DFT results

Crystal  Symmetry  System  Theory  Remark  Result  measured
Co8 Pt1  I4/mmm, no. 139  -  r²SCAN  -  density 10.76 g/cm³; mean distance to the nearest neighbour 2.462 Å; lattice constant a 7.599 Å; lattice constant c 3.562 Å; mean distance from the Co site to its 12 nearest neighbours 2.524 Å  -
Si4 Zr5  R-3m, no. 166  (0001)-plane biaxial strain: +1.5%  PET-OMAD-S (machine-learned potential)  -  volume 19.8 Å³ per atom  -
Fe1 Si2 Ti1  Fm-3m, no. 225  -  GGA-PBEsol  -  net magnetic moment 0.49 μB per atom  -
1T-Lu2CCl2  -  -  LDA  -  volume 19.0 Å³ per atom  -
rhenium hexachloride  P-31m, no. 162  (0001)-plane biaxial strain: +1%  r2SCAN+rVV10  -  density of states within about 0.2 eV of the Fermi level 0.498 states/eV per atom; spin polarisation near the Fermi level 99.81 %; largest spin moment on one atom 0.932 μB; energy relative to the unstrained cell 0.310 meV/atom; mean in-plane stress, positive in tension 0.432 GPa  -
YbFe2Ge2  I4/mmm  no spin  r²SCAN  doubtful  density 9.064 g/cm³; mean distance to the nearest neighbour 2.467 Å  -
Ba3 Nb2 O9 Ti1  P-3m1, no. 164  at 20 gigapascals  r²SCAN  -  density of states within about 0.4 eV of the Fermi level 0.208 states/eV per atom  -
Ge2 Ni1 Zr1  P4/nmm, no. 129  -  GGA-PBEsol  -  volume 15.8 Å³ per atom  -
cadmium metasilicate  P2_1/c, no. 14  uniaxial [010] strain of -2%  HSEsol  -  calculated band gap 4.30 eV  unstrained CdSiO3 (P21/c): band gap = 5.1 eV (powder, 10 K, synchrotron UV-VUV luminescence excitation edge)
C3H12GaN  R3m, no. 160  -  r2SCAN+D4  -  volume 9.3 Å³ per atom  volume = 9.78 Å³/atom (150 K, diffraction)
Hf2InTe4  P2/m  -  GGA-PBEsol  -  elastic Debye temperature 164.2 K  -
Sc5Co4Si  P4/mmm  -  GGA-PBEsol  -  lowest optical phonon at the zone centre (negative if imaginary) 69.07 cm⁻¹  -
Cd1 Co1 Se2  P-4m2, no. 115  -  rVV10  not the ground state  bulk modulus 26 GPa  -
Hf1 In1 Mg2  P4/mmm, no. 123  -  MACE-MPA-0 (machine-learned potential)  -  elastic constant C44 59.50 GPa; Poisson's ratio (Hill average) 0.231; longitudinal speed of sound in a polycrystal 4.395 km/s; transverse speed of sound in a polycrystal 2.601 km/s; elastic Debye temperature 308.6 K  -
Ti2FeIr2CuGa2  P-4m2  P-4m2 order with 100% unlike pairs  GGA-PBEsol  -  net magnetic moment 0.02 μB per atom  -
Co2 Cu2 Ti3  I4/mmm, no. 139  -  WC  doubtful: it includes the strain energy of another functional's geometry  formation energy -0.15 eV per atom  -